{"compound": "InGaO3", "space_group": "R3c", "system": "-0.8% biaxial strain in the (0001) plane", "method": "PET-MAD-S 1.6 (machine-learned potential)", "remark": "without LO-TO splitting", "highest zone-center phonon frequency [cm-1]": 668}
{"compound": "rock-salt CaO", "space_group": "Fm-3m", "system": "+1% biaxial strain in the (001) plane", "experiment": "unstrained CaO (Fm-3m): highest zone-centre phonon = 311 cm⁻¹", "method": "r²SCAN+D3(BJ)-ATM", "remark": "without LO-TO splitting", "highest zone-center phonon frequency [cm-1]": 305}
{"compound": "intermetallic AuZnAl", "space_group": "F-43m, #216", "method": "DFT (PBE)", "remark": "without LO-TO splitting", "highest zone-center phonon frequency [cm-1]": 217}
{"compound": "AgInPCl", "space_group": "P-6m2, #187", "method": "SevenNet-0 (machine-learned potential)", "remark": "without LO-TO splitting", "highest zone-center phonon frequency [cm-1]": 192}
{"compound": "low cristobalite (silica)", "experiment": "highest zone-centre phonon = 1196 cm⁻¹ (powder, infrared spectroscopy)", "method": "r2SCAN meta-GGA", "remark": "without LO-TO splitting", "highest zone-center phonon frequency [cm-1]": 1199}
{"compound": "NaNbO3 (sodium niobate)", "space_group": "Amm2, #38", "method": "DFT (PBEsol)", "remark": "without LO-TO splitting", "highest zone-center phonon frequency [cm-1]": 627}
{"compound": "potassium yttrium molybdenum oxide (KYMo2O6)", "space_group": "P-6m2, #187", "method": "MACE-MPA-0 (machine-learned potential)", "remark": "without LO-TO splitting", "highest zone-center phonon frequency [cm-1]": 694}
{"compound": "HfSe2", "system": "sheet, +0.8% uniaxial strain in its plane, at right angles to a shortest lattice vector", "method": "DFT (PBE)", "remark": "without LO-TO splitting", "highest zone-center phonon frequency [cm-1]": 220}
{"compound": "c-zirconia", "system": "under an applied pressure of 6 GPa", "experiment": "ZrO2 (monoclinic, P21/c) at ambient pressure: highest zone-centre phonon = 757 cm⁻¹ (highest Raman-active mode, Raman spectroscopy)", "method": "DFT (PBE)", "remark": "without LO-TO splitting", "highest zone-center phonon frequency [cm-1]": 569}
{"compound": "ordered ZnS0.25Se0.5Te0.25", "space_group": "C2/m, #12", "method": "PET-OMAD-S (machine-learned potential)", "remark": "without LO-TO splitting", "highest zone-center phonon frequency [cm-1]": 210}
{"compound": "hafnium molybdenum tungsten nitride (HfMo2WN2)", "space_group": "P4mm, #99", "method": "PET-OMat-S (machine-learned potential)", "remark": "without LO-TO splitting", "highest zone-center phonon frequency [cm-1]": 622}
{"compound": "YInB2N4", "space_group": "Cm, #8", "system": "under an applied pressure of 5 GPa", "method": "DFT (PBE)", "remark": "without LO-TO splitting", "highest zone-center phonon frequency [cm-1]": 1262}